HSEsol, Reuss's bound, as under hydrostatic pressure run on alpha-germanium telluride finished: bulk modulus = 39 GPa [experimental value: bulk modulus 35 GPa (synchrotron powder XRD in a diamond anvil cell)]
DFT (r2SCAN) run on LaAuSb2 (space group P4/nmm, #129) finished: bulk modulus = 68 GPa
DFT (r2SCAN) run on Fe9ZnGe2 (space group I4/mmm) finished: bulk modulus = 159 GPa